DFT results

CsNbO3 (space group Pm-3m); r2SCAN+rVV10; formation energy: -2.57 eV per atom
Ti3N3IF2 (space group Pmmm, orthorhombic); optB86b-vdW; density: 4.36 g/cm³; energy above competing phases: 142 meV/atom; states at Fermi level: 0.23 per eV per atom
η-Ti3N2 (space group R-3m); r2SCAN+rVV10; formation energy: -1.73 eV per atom
promethium silver tin sulfide Pm3AgSnS7 (space group P63, hexagonal); HSE06 (remark: 4f levels left out); calculated least direct gap: 2.89 eV
thorium copper phosphide ThCu2P2 (space group P-3m1, trigonal); r2SCAN+rVV10; formation energy: -0.87 eV per atom
α-NaAlO2 (space group R-3m, rhombohedral); r²SCAN; static dielectric constant: 7.9
titanium niobium carbide TiNbC2 (space group R-3m, rhombohedral); PBEsol; formation energy: -0.80 eV per atom
benitoite (BaTiSi3O9); r2SCAN+rVV10; density: 3.69 g/cm³; energy above competing phases: -19 meV/atom; cohesive energy: 6.62 eV/atom [measured: density = 3.65 g/cm³ (benitoite, from specific gravity)]
Y-Ni-Be compound YNi2Be3 (space group P6/mmm, hexagonal); r2SCAN+rVV10; density: 5.33 g/cm³; energy above competing phases: 33 meV/atom; cohesive energy: 4.63 eV/atom; states at Fermi level: 0.42 per eV per atom
K2PtCl6-type Rb2TiCl6; r2SCAN+rVV10; formation energy: -2.19 eV per atom [measured: formation enthalpy = -1767 kJ/mol]
Ti-Au-Cd compound TiAu2Cd (space group Fm-3m, cubic); PBEsol; volume: 17.2 Å³ per atom
potassium vanadium tungsten oxide KVWO6 (space group Cc, monoclinic); PBEsol; net magnetic moment: 0.00 μB per atom
Cs3Bi2Br9 (space group P-3m1); HSE06; calculated least direct gap: 3.15 eV [measured: optical gap = 2.84 eV (spectroscopic ellipsometry)]
strontium vanadium nitride Sr2VN3 (space group C2/c, monoclinic); r2SCAN+rVV10; net magnetic moment: 0.00 μB per atom
Ba(N3)2 (space group C2/m); HSE06; calculated least direct gap: 4.63 eV; density: 3.35 g/cm³ [measured: Ba(N3)2 (P21/m): density = 3.22 g/cm³]
thortveitite-type Sc2Ge2O7; r²SCAN; net magnetic moment: 0.00 μB per atom